DFT results

At the r²SCAN+D3(BJ) level, Ga2AlN2Sb (P6_3mc, No. 186) (under 0.5 GPa pressure) shows a lattice constant a of 3.140 Å, a lattice constant c of 22.47 Å, a density of 5.474 g/cm³, a mean distance to the nearest neighbour of 2.044 Å, a shortest distance from Ga to its first shell of neighbours of 1.932 Å and a longest distance from Ga to its first shell of neighbours of 1.943 Å.
As measured, unstrained NaTiSe4 (P21/c) has a volume of 23.86 Å³/atom (diffraction). At the PET-MAD-S 1.6 (machine-learned potential) level, NaTiSe4 (P21/c) (+3% biaxial strain in the (010) plane) shows a volume of 25.5 Å³ per atom.